Calculations on SrPtS (Pnma) with HSE yield a calculated band-gap energy of 1.18 eV.
With GGA-PBE, we obtain for CsKP3 (Fmmm) a calculated E_g (direct) of 0.84 eV.
With r²SCAN, we obtain for KInCl3 (P312) a formation energy of -1.66 eV/atom.
Calculations on ZnSe6 (C2) with r2SCAN+rVV10 yield a volume per atom of 25.7 Å^3/atom.
With phonons alone in PBEsol, at 300 K, we obtain for Lu3Ru3GeAs2 (P-62m) an electron mean free path at 300 K of 11.9 nm.
With HSE, we obtain for Zn4TeS3 (P-43m) a calculated band-gap energy of 2.29 eV.
With GGA-PBE, we obtain for Ca2C6Te (P-3m1) a ρ of 3.47 g/cm³, a ΔE vs. competing phases of -14 meV atom⁻¹, an E_coh of 6.34 eV/atom and a DOS at E_F of 0.12 per eV per atom.
Calculations on NaOH (P21) with r²SCAN yield an optical dielectric constant of 2.29, a lowest zone-center optical phonon frequency of 106 cm^-1, a highest zone-centre phonon wavenumber with the longitudinal-optical (LO) correction of 3681 cm^-1 and an average frequency of the IR-active modes of 232 cm^-1.
Calculations on AgC2N3 (P3121) with r2SCAN+rVV10 yield a formation energy of 0.39 eV/atom.
Calculations on Tl2PbHfSe4 (C2/c) with G₀W₀@r2SCAN (with r2SCAN's spin-orbit coupling added) yield a minimum vertical band gap from one-shot GW with spin-orbit coupling of 2.10 eV and a calculated energy of the minimum direct gap above E_g in G₀W₀ with SO coupling of 1.04 eV.
Calculations on Mg6SbPN2 (P4/mmm) with a calculation of effective masses (r2SCAN on HSE06's structure, without spin-orbit coupling) yield a hole effective mass in the lightest direction of 0.32 m_0, a maximum eigenvalue of the hole effective-mass tensor of 1.27 m_0, a splitting between the top two valence bands at the VBM of 0.00 eV, a smallest vertical gap to the next band up among states near the conduction band edge of 0.01 eV, a minimum VB1–VB2 splitting over states near the VBM of 0.00 eV and an average effective mass of the heavier carrier (r2SCAN) of 0.42 m_0.
Calculations on AgScSe2 (P-3m1) with r²SCAN yield an electronic dielectric permittivity ε_el (r2SCAN meta-GGA) of 10.47.
With PET-OMAD, Reuss's bound at 300 K (on a structure that the potential relaxed and DFT didn't), we obtain for Zr2BN (Cmcm) a MLFF Reuss bound on the bulk modulus at T = 300 K of 183 GPa.
With r²SCAN, we obtain for Li4Be2GeSi (P-6m2) a ρ of 2.15 g/cm³, an E_coh of 2.99 eV/atom and a DOS at E_F of 0.11 per eV per atom.
Calculations on Mo2N (P63/mmc) with GGA-PBEsol yield a formation energy of -0.29 eV/atom. Experiment gives Mo2N (phase not stated) a formation enthalpy of -19.5 kcal/mol (298 K).
Calculations on YNiTe4 (P4/nmm) with r2SCAN+rVV10 yield a width of the hyperbolic energy window of 1.31 eV, a chroma C* of 12, a perceptual lightness L* of 72, a CIE a* of 3, a b* of 12 and a minimum plasma energy over polarizations of 0.21 eV.
Calculations on RbTaOCl4 (C2) with r2SCAN+rVV10 yield a d_h of 10.0 pC/N, an algebraically smallest principal piezoelectric strain constant under a polar-axis field of -11.3 pC/N, a maximum shear piezoelectric coefficient of 31.7 pC/N and a largest squared coupling factor of the thickness-shear mode of 10.6 %.
Calculations on Zr2TiTaP2 (Immm) with anisotropic Eliashberg theory in PBEsol yield a T_c (aniso. Eliashberg) of 0.3 K.
Calculations on antiperovskite Ca3SnO (Pm-3m) with r2SCAN+rVV10 yield a volume per atom of 22.1 Å^3/atom. Experimentally, Ca3SnO (Pm-3m) has a volume of 22.59 Å³/atom (diffraction).
With phonons alone in PBEsol, at 300 K, we obtain for CaMgHg2 (Fm-3m) an electron mean free path at 300 K of 9.0 nm.
With r2SCAN+rVV10, we obtain for CsPS4 (C2/m) a volume per atom of 28.7 Å^3/atom.
Calculations on Li7AuN2 (Cmmm) with r2SCAN+rVV10 yield a m*_DOS,e of 0.31 m_0, a m*_e along the lightest axis of 0.05 m_0, an electron effective mass in the heaviest direction of 3.32 m_0, an energy separation to the next conduction band at the CBM of 2.31 eV, a density of states effective mass of holes m_dh of 0.38 m_0 and a hole effective mass in the lightest direction of 0.12 m_0.
With Boltzmann equation in r2SCAN, we obtain for CaTm2S4 (Pnma) a ratio of coherence conductivity κ_c to total lattice thermal conductivity κ_L at 300 K (BTE with the r2SCAN functional) of 5 %, a BTE-calculated mean phonon thermal conductivity κ_ph at 300 K using the r²SCAN functional of 3.63 W/m-K, a lattice thermal conductivity anisotropy κ_max/κ_min at 300 K (r2SCAN) of 2.1, a minimum over directions of the r2SCAN lattice thermal conductivity (LTC) at 300 K of 2.58 W/m-K and a mode-averaged phonon linewidth normalized by frequency at 300 K with the r2SCAN meta-GGA of 1.8 %.
Calculations on LaRh2Si2N (I4/mmm) with anisotropic Eliashberg theory in PBEsol yield a T_c (aniso. Eliashberg) of 2.3 K.